Simulation summary

| Compound | Space group | System | Theory | Remark | Result | lab value |
|---|---|---|---|---|---|---|
| cubic perovskite BaTiO3 | - | - | GW (G0W0@PBE) | - | calculated electronic band gap 2.9 eV | band gap = 3.41 eV (thermal gap from high-temperature equilibrium conductivity (above 600 C), conductivity minimum vs PO2) |
| Sr5As3H | P6_3/mcm | - | PET-OMAD-S (machine-learned potential) | - | E_form -1.1 eV/atom | - |
| CuInSn2P4 | I-4 | - | DFT-PBE | doubtful: it includes the strain energy of another functional's geometry | E_form -0.1 eV/atom | - |
| CoAgGe2 | Pmn2_1 | - | DFT-PBE | - | a-axis length 2.975 Å; length of lattice vector b 6.704 Å; c-axis length 6.734 Å; crystallographic density D_x 7.717 g cm⁻³; average distance from each atom to its closest neighbor 2.449 Å | - |
| TiFeTe | F-43m | - | MACE-MPA-0 (machine-learned potential) | - | polycrystalline shear modulus in the Voigt-Reuss-Hill approximation 58.24 GPa; E_VRH 158.2 GPa; elastic stiffness c11 283.0 GPa; elastic stiffness c12 137.9 GPa; elastic stiffness c44 50.27 GPa; Poisson's ratio ν_H in the Hill approximation 0.358 | - |
| Bi2Sb4Te9 | P-3m1 | (0001)-plane biaxial strain: -4.5% | PBE+D3(BJ) | - | strain energy 28.68 meV/atom; mean biaxial stress (tension positive) -3.328 GPa | - |
| GeSb2S4 | R3m | uniaxial strain ε = +0.5% along [0001] | r²SCAN+rVV10 | - | V/N 23 A^3/atom | - |
| Sc4Ga3BN8 | Pm | at a pressure of 6 GPa | hybrid DFT (HSE06) | - | calculated electronic band gap 3.1 eV | - |
| t-LaNbO4 | - | - | SevenNet-l3i5 (machine-learned potential) | - | V/N 15 A^3/atom | LaNbO4 (C2/c): volume = 13.85 Å³/atom (diffraction) |
| tetragonal ZrOS | - | (001)-plane biaxial strain: +1.5% | DFT-PBE | without LO-TO splitting | highest phonon wavenumber at q = 0 (without LO–TO splitting) 529 1/cm | - |
| TaRuCoAl | P4mm | - | DFT (LDA) | - | mean density of states in a window of roughly ±0.2 eV centred on E_F 0.570 states/eV per atom; mean carrier speed at the Fermi energy 3.333 10⁵ m/s | - |
| Si3C2Ge | Cmc21 | - | PET-MAD-S 1.6 (machine-learned potential) | - | wavenumber of the lowest-lying optical phonon at the Brillouin zone centre (negative if imaginary) 99.11 1/cm | - |
| VAsBr | P3m1 | uniaxial strain ε = +2% along [1-100] | PBE+D3(BJ) | - | calculated electronic band gap 0.0 eV | - |
| ZnWO4 | P2/c | (001)-plane biaxial strain: +0.5% | DFT-PBE | - | a-axis length 4.762 Å; length of lattice vector b 5.848 Å; c-axis length 4.959 Å; crystallographic density D_x 7.534 g cm⁻³; average distance from each atom to its closest neighbor 1.894 Å; smallest first-neighbour distance of tungsten 1.814 Å | ZnWO4 (P2/c): a = 4.698, b = 5.722, c = 4.928 Å (powder XRD, on the paper's own axes); unstrained ZnWO4 (P2/c): density = 7.87 g/cm³ |
| Zr3Si3N8 | R3 | - | PET-OMat-S (machine-learned potential) | - | wavenumber of the lowest-lying optical phonon at the Brillouin zone centre (negative if imaginary) 106.0 1/cm | - |
| Ag2CoSn | Pmm2 | - | DFT-PBE | - | V/N 17 A^3/atom | - |